DFT results

Compound; Symmetry; Case; Theory; Average volume per atom [Å^3/atom]; lab value
Ga7P2As2Sb3; R3m, no. 160; -; DFT (r2SCAN); 24.6; -
C4H20B4Cl2P2O6; P-1, no. 2; -; r2SCAN+D3(BJ); 9.9; -
GaBr2I; C2/m; at 6 GPa; rev-vdW-DF2; 27.9; -
MgZrTe2; P63/mmc, no. 194; -; hybrid DFT (HSE06); 24.9; -
rhombohedral Cr2Se3; -; ε_biax = -1% in the (0001) plane; SevenNet-l3i5 (machine-learned potential); 20.4; unstrained Cr2Se3 (R-3): volume 19.49 Å³/atom (diffraction)
LaCN2Cl; P21/m, no. 11; ε_biax = -3.6% in the (001) plane; DFT (PBEsol); 14.9; unstrained LaCN2Cl (P21/m): volume 15.92 Å³/atom (diffraction)
CsIn5S8; C2/m, no. 12; -; DFT (r2SCAN); 24.5; -
TiCu2Ga5; I4/mmm, no. 139; ε_biax = -1% in the (001) plane; PET-OMAD-S (machine-learned potential); 14.1; -